{"compound": "Sr2Y2NaAgSe6", "space_group": "No. 38", "method": "MVS", "average electron effective mass [m₀]": 0.61}
{"compound": "TiPt2In", "space_group": "Fm-3m", "system": "on the lattice of TiNi2In", "method": "HSE06", "DOS near EF (about ±0.2 eV) [states/eV per atom]": 0.522, "avg. Fermi velocity vF [10⁵ m/s]": 5.937}
{"compound": "33R-SiC", "experiment": "a = 3.073, c = 82.96 Å (33R); SiC (6H, P63mc): density 3210 kg/m³ (300 K)", "method": "r2SCAN", "lattice parameter a [Å]": 3.078, "lattice parameter c [Å]": 83.09, "calculated density [g cm⁻³]": 3.222, "mean NN distance [Å]": 1.885, "minimum first-shell distance around C [Å]": 1.884, "longest C bond length in the first coordination shell [Å]": 1.894}
{"compound": "MgZn2O3", "space_group": "P3m1", "system": "at 5 GPa", "method": "PBEsol", "cell volume per atom [Å^3/atom]": 11}
{"compound": "La2Ni2Al", "space_group": "No. 71", "method": "PBEsol", "heat of formation [eV per atom]": -0.4}
{"compound": "TaNb2Mo3", "space_group": "No. 38", "method": "r2SCAN", "calculated density [g cm⁻³]": 10.85, "mean NN distance [Å]": 2.734, "lattice parameter a [Å]": 3.210, "b lattice parameter [Å]": 4.599, "lattice parameter c [Å]": 13.57, "mean distance between the tantalum site and the 14 closest atoms [Å]": 2.989}
{"compound": "Cu2CdSnTe2S2", "space_group": "Fmm2", "method": "LDA", "remark": "doubtful: it includes the strain energy of another functional's geometry", "alloy formation enthalpy from the I-42m parent compounds Cu2CdSnTe4 and Cu2CdSnS4 [meV per atom]": 43.51}
{"compound": "VAu4", "space_group": "No. 87", "method": "MACE-MPA-0 (machine-learned potential)", "remark": "not the ground state", "frequency of the lowest Γ-point optical mode (negative values denote imaginary frequencies) [cm⁻¹]": 58.91}
{"compound": "RbMgSbI6", "space_group": "P312", "system": "at 4 GPa", "method": "HSE06", "remark": "without LO-TO splitting", "highest optical phonon frequency at Γ [cm⁻¹]": 248}
{"compound": "K2CdGeO4", "space_group": "No. 82", "method": "BEEF-vdW", "cell volume per atom [Å^3/atom]": 18}
{"compound": "Sr2MnTeO6", "space_group": "Fm-3m", "method": "BEEF-vdW", "remark": "not the ground state", "largest local spin magnetic moment μ_spin [μB]": 4.406}
{"compound": "AlB3As4", "space_group": "No. 160", "system": "at 8 GPa", "method": "r2SCAN", "remark": "doubtful: the gap is so narrow that the bands may be crossed or inverted", "calculated band gap [eV]": 0.1}
{"compound": "CdIn2SiO6", "space_group": "No. 148", "method": "HSE06", "calculated band gap [eV]": 2.9}
{"compound": "ordered AlSe0.5S0.5", "space_group": "No. 160", "method": "LDA", "heat of formation [eV per atom]": -0.8}
{"compound": "La3AuAl3Si2", "space_group": "No. 189", "method": "PET-OMat-S (machine-learned potential)", "frequency of the lowest Γ-point optical mode (negative values denote imaginary frequencies) [cm⁻¹]": 58.44}
{"compound": "PbSnS2", "space_group": "No. 166", "system": "+1.5% biaxial (0001) strain at constant perpendicular cell length", "method": "MS1", "remark": "doubtful: the gap is so narrow that the bands may be crossed or inverted", "calculated smallest valence-to-conduction band gap at the same k-point [eV]": 0.215}
{"compound": "HfTaZn2", "space_group": "P4/mmm", "method": "HSE06", "DOS near EF (about ±0.2 eV) [states/eV per atom]": 0.458, "avg. Fermi velocity vF [10⁵ m/s]": 5.535}
{"compound": "Nb2Mo3", "space_group": "R-3m", "system": "at 6 GPa", "method": "LDA", "cell volume per atom [Å^3/atom]": 15}
{"compound": "Zn3CdIn2P2N8", "space_group": "No. 1", "method": "WC", "remark": "doubtful: it includes the strain energy of another functional's geometry", "heat of formation [eV per atom]": -0.5}
{"compound": "ordered HgS0.5Se0.5", "space_group": "No. 115", "method": "r²SCAN-L", "heat of formation [eV per atom]": -0.2}
{"compound": "CsNO3", "space_group": "R3m", "experiment": "CsNO3 (P31): volume 17.70 Å³/atom (diffraction)", "method": "SevenNet-0 (machine-learned potential)", "cell volume per atom [Å^3/atom]": 22}
{"compound": "Rb3AgI4", "space_group": "Cmmm", "system": "on the lattice of Rb3InI4", "method": "SOGGA11-X", "calculated band gap [eV]": 4.9}
{"compound": "Mg2Zn2S3Se", "space_group": "No. 6", "system": "under uniaxial strain of +1.6% in the [010] direction, other dimensions fixed", "method": "r2SCAN", "static relative permittivity": 8}
{"compound": "Hf4RhZn", "space_group": "No. 123", "method": "PBEsol", "remark": "without LO-TO splitting", "highest optical phonon frequency at Γ [cm⁻¹]": 174}
{"compound": "MgTaIr2", "space_group": "P4/mmm", "method": "PBEsol", "(ρλ)_avg over directions [10⁻¹⁶ Ω m²]": 8.349, "ρλ perpendicular to the c-axis [10⁻¹⁶ Ω m²]": 9.467, "product of resistivity and electron mean free path along the c direction [10⁻¹⁶ Ω m²]": 6.754, "Poisson's ratio (Hill)": 0.283, "polycrystalline P-wave velocity [km/s]": 4.285, "polycrystalline transverse sound velocity [km/s]": 2.356}
{"compound": "Be2Zn2SeS3", "space_group": "No. 8", "method": "r2SCAN", "mean nearest-neighbour (NN) distance of selenium for a coordination number of 4 [Å]": 2.286, "mean nearest-neighbour (NN) distance of sulfur for a coordination number of 4 [Å]": 2.244}
{"compound": "ordered Hg0.5Zn0.5Se", "space_group": "No. 115", "system": "at 1.5 GPa", "method": "r2SCAN", "volumetric change [%]": -2.433}
{"compound": "Be3CdZn3Se7", "space_group": "No. 160", "method": "HSE06", "remark": "doubtful: it includes the strain energy of another functional's geometry", "heat of formation [eV per atom]": -0.8}
{"compound": "Mg2CuSn", "space_group": "No. 123", "system": "same cell size and shape as Mg2AuSn", "method": "r2SCAN", "DOS near EF (about ±0.2 eV) [states/eV per atom]": 0.326, "free-carrier plasma energy averaged over all directions [eV]": 8.471, "basal-plane Drude plasma energy ħω_p [eV]": 8.664, "Drude ħω_p (c-axis component) [eV]": 8.069, "(ρλ)_avg over directions [10⁻¹⁶ Ω m²]": 9.274, "ρλ perpendicular to the c-axis [10⁻¹⁶ Ω m²]": 9.029}
{"compound": "delafossite AgAlO2", "space_group": "No. 166", "system": "+1.5% biaxial (10-10) strain at constant perpendicular cell length", "method": "mTASK", "calculated smallest valence-to-conduction band gap at the same k-point [eV]": 3.784}
{"compound": "La2FeAlO6", "space_group": "No. 87", "system": "+3% biaxial strain parallel to (001)", "method": "PBEsol", "remark": "not the ground state", "cell volume per atom [Å^3/atom]": 12}
{"compound": "WV2TaC4", "space_group": "No. 160", "method": "PET-OMat-S (machine-learned potential)", "C44 [GPa]": 190.5, "Poisson's ratio (Hill)": 0.249, "polycrystalline P-wave velocity [km/s]": 7.002, "polycrystalline transverse sound velocity [km/s]": 4.047, "Debye temperature from elastic wave velocities [K]": 621.0}